GFN1-xTB (tight binding) run on tetragonal Cu2ZnBr4 (I-42m) (remark: without LO-TO splitting) finished: top optical phonon = 192 cm⁻¹
r2SCAN run on tetragonal BaZnGa2Al (I-4m2) finished: volume = 22.1 Å³ per atom
PBEsol+D3(BJ) run on gamma′-GaSe (R-3m), at 1 GPa finished: calculated band gap = 0.74 eV [measured: GaSe (P-6m2) at ambient pressure: band gap = 2.0 eV (300 K)]
PBEsol run on rhombohedral Li2Zn2PSb (R3m) finished: shear modulus (Hill average) = 35.84 GPa, Young's modulus (Hill average) = 88.66 GPa, elastic constant C11 = 100.7 GPa, elastic constant C12 = 36.44 GPa, elastic constant C13 = 27.90 GPa, elastic constant C33 = 120.6 GPa
r2SCAN run on hexagonal YN (P63/mmc) finished: energy of formation = -1.92 eV per atom [measured: YN (cubic, Fm-3m): formation enthalpy = -299.2 kJ/mol, or -1.551 eV/atom (298 K)]
RPA@r2SCAN run on TiMo3 (Fm-3m) finished: energy of formation = -0.09 eV per atom
r2SCAN run on Hf2AlC (R-3m) finished: density = 9.949 g/cm³, mean distance to the nearest neighbour = 2.446 Å, lattice constant a = 3.264 Å, lattice constant c = 21.49 Å, mean distance from the Hf site to its 3 nearest neighbours = 2.261 Å [measured: Hf2AlC (P63/mmc): density = 9.94 g/cm³ (theoretical density from lattice parameters)]
revTPSS run on trigonal SrLaAg2Sb2 (P-3m1) finished: volume = 27.0 Å³ per atom
PBEsol run on tetragonal Zn2GeSiSb4 (I-4) finished: volume = 27.6 Å³ per atom
r2SCAN+rVV10 run on monoclinic HfVS2Se2 (C2/m) finished: density = 5.839 g/cm³, mean distance to the nearest neighbour = 2.475 Å, lattice constant a = 13.36 Å, lattice constant b = 3.521 Å, lattice constant c = 6.124 Å, β of the conventional cell = 116.9 °
r2SCAN run on orthorhombic MgHg2O3 (Immm) (remark: doubtful: it relaxed to a cell whose proportions differ from the given one's by over 8%) finished: volume = 13.3 Å³ per atom
rSCAN run on tetragonal BaSrCa2Sb2O (I4mm), (001) in-plane biaxial strain of -1.2% finished: volume = 28.9 Å³ per atom
PBEsol run on tetragonal TiZrSn2As2 (P4mm) finished: bulk modulus = 103 GPa
LDA run on HfS2 (R-3m), +1% uniaxial strain along [0001] finished: energy relative to the unstrained cell = -0.053 meV/atom, uniaxial stress, positive in tension = 0.332 GPa
LDA run on NaScTe2 (P-3m1) finished: calculated smallest direct gap = 1.115 eV
r2SCAN+D3(BJ)-ATM run on trigonal CsNa2ScP2O8 (P-3m1) (remark: doubtful) finished: hole mass (harmonic mean over directions) = 2.285 m_e
r2SCAN run on cubic ordered MgTe0.75Se0.25 (Pm-3m) finished: volume = 25.0 Å³ per atom
r2SCAN run on tetragonal Lu4Ir2AgAuC2 (I4/mmm), +2.25% shear, axes [100] and [001] finished: density of states within about 0.2 eV of the Fermi level = 0.244 states/eV per atom, energy relative to the unstrained cell = 1.350 meV/atom, shear stress = 1.061 GPa
OFR2 run on monoclinic Ta5W (C2/m) finished: density of states within about 0.2 eV of the Fermi level = 1.117 states/eV per atom
r2SCAN run on tetragonal GdIr2Ga2 (I4/mmm), -2% strain applied along the [001] axis finished: lowest optical phonon at the zone centre (negative if imaginary) = 86.21 cm⁻¹
r2SCAN run on tetragonal ordered MgSe0.2Te0.8 (I-4m2) finished: calculated smallest direct gap = 2.853 eV
HSE06 run on cubic Ta2WCo (Fm-3m), fixed Ta2WRu cell (remark: without LO-TO splitting) finished: top optical phonon = 208 cm⁻¹
PBEsol run on cubic LaYInZn (F-43m) finished: density of states within about 0.2 eV of the Fermi level = 0.912 states/eV per atom, mean Fermi velocity = 2.533 10⁵ m/s
PBEsol run on triclinic Zn4Si3GeN8 (P1) finished: static permittivity = 9.9
r2SCAN run on tetragonal Sr2GaNbO6 (I4/m) (remark: doubtful) finished: hole mass (harmonic mean over directions) = 1.445 m_e
r2SCAN run on Li3H3I2ClBr3 (Cm) (remark: without LO-TO splitting) finished: top optical phonon = 2746 cm⁻¹
r2SCAN+SOC run on Heusler MnCo2Si finished: density of states within about 0.2 eV of the Fermi level = 0.279 states/eV per atom, largest spin moment on one atom = 3.172 μB, largest orbital moment on one atom, in size = 0.020 μB [measured: ordered moment = 3.6 μB (L21, for Mn)]
optB88-vdW run on rhombohedral Ir2Cu2Ni (R-3m) finished: density of states within about 0.2 eV of the Fermi level = 0.932 states/eV per atom, largest spin moment on one atom = 0.084 μB
r2SCAN+D3(BJ) run on TaPd6Al (P4/mmm) finished: volume = 14.6 Å³ per atom
HSE06 run on trigonal MoMn2O6 (P-31m) finished: volume = 9.7 Å³ per atom
GFN1-xTB (tight binding) run on orthorhombic TiS3 (Cmcm), (010)-plane biaxial strain: +1.5%, cell clamped out of plane (remark: doubtful: it relaxed to a cell whose proportions differ from the given one's by over 8%) finished: calculated band gap = 0.60 eV [measured: unstrained TiS3 (P21/m): band gap = 1.3 eV]
HSE06 run on wurtzite BP (P63mc) finished: calculated band gap = 1.67 eV [measured: BP (F-43m): band gap = 2.0 eV (300 K)]